Computed values

Q: What does rev-vdW-DF2 give for WC-type NbN?
A: The transverse speed of sound in a polycrystal is 5.157 km/s and the elastic Debye temperature is 764.5 K.
When NbN (hexagonal epsilon-NbN, P63/mmc) is measured, the transverse speed of sound is 4.91 km/s (ceramic, 300 K, ultrasonic interferometry) and the Debye temperature is 738 K (ceramic, 300 K, from elastic constants, ultrasonic interferometry).

Task: estimate the HSE06@PBE result for β-Si3N4 in P63/m (at 8 GPa).
Answer: calculated band gap 5.89 eV
Experiment gives Si3N4 (amorphous) at ambient pressure a band gap of 5.0 eV (298 K).

Q: What does r2SCAN+rVV10 give for Sr2TiNbO6 in P4/mmm (at 8 GPa)?
A: The density of states within about 0.2 eV of the Fermi level is 0.189 states/eV per atom.

Task: estimate the SevenNet-l3i5 (machine-learned potential) result for CrTiN2 in P4/mmm.
Answer: shear modulus (Hill average) 87.16 GPa, Young's modulus (Hill average) 230.8 GPa, elastic constant C11 344.7 GPa, elastic constant C12 170.6 GPa, elastic constant C13 138.2 GPa and elastic constant C33 380.5 GPa

Task: estimate the MACE-MPA-0 (machine-learned potential) result for TlInI2 in P4/mmm.
Answer: formation energy -0.67 eV per atom

Q: What does PBE+D3(BJ) give for ZrSnS2Se2 in Pm?
A: The density of states within about 0.2 eV of the Fermi level is 0.170 states/eV per atom.

Task: estimate the SevenNet-l3i5 (machine-learned potential) result for Ag9InSnSb in P4mm.
Answer: volume 19.6 Å³ per atom

Q: What does PBE give for ordered W0.25Mo0.75N in C2/m (-0.75% biaxial strain in the (001) plane)?
A: The volume is 10.0 Å³ per atom.

Q: What does PET-OMat-S (machine-learned potential) give for Rb4PCl in P-6m2 (at 2 GPa)?
A: The volume is 33.1 Å³ per atom.

Q: What does r2SCAN give for ordered Ga0.5Al0.5P in P-4m2?
A: The lowest optical phonon at the zone centre (negative if imaginary) is 130.0 cm⁻¹.

Task: estimate the PBE+D3(BJ) result for Te-I.
Answer: volume 32.0 Å³ per atom
When it is measured, the volume is 33.94 Å³/atom (diffraction).

Task: estimate the PBE+D3(BJ) result for Mo3ReS4Se4 in P-6m2 (+1% biaxial strain in the (0001) plane).
Answer: strain normal to the (0001) plane -0.354 %

Task: estimate the PBE result for Li2Cr3SeO8 in R-3m.
Answer: largest spin moment on one atom 2.886 μB

Q: What does MACE-MPA-0 (machine-learned potential) give for W6AlSiC4 in P-6m2 (+2% uniaxial strain along [1-100])?
A: The volume is 12.1 Å³ per atom.

Q: What does r2SCAN give for Zn4Ta2O9 in P-3c1?
A: The calculated smallest direct gap is 3.631 eV.

Q: What does MACE-MPA-0 (machine-learned potential) give for EuSrTi2O6 in I-42m (remark: without LO-TO splitting)?
A: The highest zone-center phonon frequency is 753 cm⁻¹.